Calculated properties

ScB₂N₃ [#63]
functional: rev-vdW-DF2
cell volume per atom: 9 Å^3/atom

ZrHfN [#31]
functional: GGA-PBEsol
cell volume per atom: 15 Å^3/atom

NiCo₅Ru [#8]
functional: GGA-PBE
cell volume per atom: 11 Å^3/atom

wurtzite cadmium sulfide
functional: GGA-PBE
cell volume per atom: 26 Å^3/atom
expt.: volume = 25.12 Å³/atom (diffraction)